YCsSe$_2$ (R3m) | DFT-LDA (remark: doubtful: it includes the strain energy of another functional's geometry) | E$_f$ -1.77 eV atom⁻¹
GeSi$_8$C (R3m) | r2SCAN meta-GGA | E$_f$ 0.20 eV atom⁻¹
NbTa$_3$As$_4$Se$_4$ (Pm) | DFT (PBEsol) | mean atomic volume 18.8 Å³ per atom
In2TaAsO8 (Cmmm) | SevenNet-l3i5 (machine-learned potential) (remark: without LO-TO splitting) | highest Γ-point phonon frequency 782 cm-1
Na2CdZn3AlGaO8 (P1) | r2SCAN meta-GGA (remark: doubtful) | harmonic mean of the directional hole effective masses 1.141 mₑ
ZnCu$_2$SiO$_4$ (C2/m) | DFT (PBEsol) | average electron effective mass 0.52 mₑ
Ag$_2$Ru$_4$MoW (Amm2) | PET-OMAD-S (machine-learned potential) | E$_f$ 0.33 eV atom⁻¹
SnB2TiS6 (R-3), +0.5% biaxial strain in the (0001) plane | HSE06 hybrid DFT | mean atomic volume 20.3 Å³ per atom
Mg$_2$C$_3$ (Pnnm), +4.5% shear strain between [001] and [010] | HISS | computed minimum direct band gap 3.882 eV
BaRaSe2 (Pmmm), 3 + 3 superlattice | r2SCAN meta-GGA | static dielectric constant 12.5
Pd$_3$Ti$_2$ (C2/m) | DFT (PBEsol) | intrinsic resistivity at 300 K 58.3 uOhm cm
Mg3Sb2O8 (R-3m) | r2SCAN+D3(BJ) | mean atomic volume 11.8 Å³ per atom
PdVGeSi (Pmn2$_1$) | r2SCAN meta-GGA | computed VBM–CBM gap 0.00 eV
SnZnAg$_2$S$_4$ (I$\bar{4}$), at 8 GPa | PET-OMAD-S (machine-learned potential) | mean atomic volume 20.2 Å³ per atom
InNaCs$_2$I$_4$ (P2/m) | DFT (PBEsol) (remark: without LO-TO splitting) | highest Γ-point phonon frequency 109 cm-1
GaInSc$_2$N$_4$ (P2/m), +2.4% biaxial strain in the (001) plane, other dimensions held | r2SCAN meta-GGA | average nearest-neighbour interatomic distance 2.260 angstrom | shortest Sc–neighbor distance in the first coordination shell 2.243 angstrom | longest Sc bond length in the first coordination shell 2.305 angstrom
Ba$_3$SrAsBiO (Imm2) | DFT (PBEsol) | E$_f$ -1.56 eV atom⁻¹
Sn$_2$Rh$_4$VNb (Cmmm) | r2SCAN meta-GGA (remark: not the ground state) | D$_{calc}$ 10.47 g/cm³ | average nearest-neighbour interatomic distance 2.769 angstrom | a-axis length 5.830 angstrom | length of lattice vector b 7.413 angstrom | cell parameter along the c axis 5.817 angstrom | mean interatomic distance between vanadium and its 12 nearest neighbouring atoms 2.819 angstrom
CdAgKS$_2$ (P2/c) | DFT-LDA | computed minimum direct band gap 2.354 eV; vs measured: CdAgKS2 (alloy, P-3m1): band gap 1.92 eV (diffuse reflectance)
Cd$_2$BeSe$_3$ (P3m1) | GLLB-SC | harmonic mean of the directional hole effective masses 0.367 mₑ
TiAl (Fd-3m) | r2SCAN+SOC | magnetization M 0.70 μB/atom
Bi2ScAlO6 (R-3) | r2SCAN meta-GGA | E$_f$ -2.38 eV atom⁻¹
ordered Sc$_{0.8}$Ga$_{0.2}$N (I4/m) | DFT (PBEsol) (remark: without LO-TO splitting) | highest Γ-point phonon frequency 570 cm-1
ScRhCuSi2 (I-4m2) | DFT (PBEsol) | E$_f$ -0.78 eV atom⁻¹
MgB (R$\bar{3}$m) | r2SCAN meta-GGA | mean atomic volume 12.6 Å³ per atom
AlGa$_3$P$_2$As$_2$ (Pmm2) | GFN1-xTB (tight binding) | mean atomic volume 22.7 Å³ per atom
Sn$_2$Ir$_2$Sm (I4/mmm) | r2SCAN meta-GGA | mean atomic volume 21.9 Å³ per atom
4H-SnS$_2$, +2.25% shear strain between [1-100] and [0001] | r2SCAN+D3(BJ) | average nearest-neighbour interatomic distance 2.566 angstrom | shortest Sn–neighbor distance in the first coordination shell 2.565 angstrom | longest Sn bond length in the first coordination shell 2.572 angstrom
InLi$_2$LaO$_4$ (P$\bar{3}$m1) | r2SCAN meta-GGA (remark: doubtful) | harmonic mean of the directional hole effective masses 1.869 mₑ
Sr3Sc4O9 (R3) | DFT (PBEsol) | Voigt–Reuss–Hill shear modulus 61.02 GPa | E$_{VRH}$ 158.6 GPa | elastic stiffness c11 240.1 GPa | elastic stiffness c12 102.8 GPa | elastic stiffness c13 62.27 GPa
AlGa$_2$InP$_2$As$_2$ (Cm) | r2SCAN meta-GGA | lowest zone-center optical phonon frequency (negative if imaginary) 57.55 cm-1
SnGe$_4$C (P3m1) | HSEsol | electronic density of states near the Fermi level (within about 0.2 eV) 0.143 states/eV per atom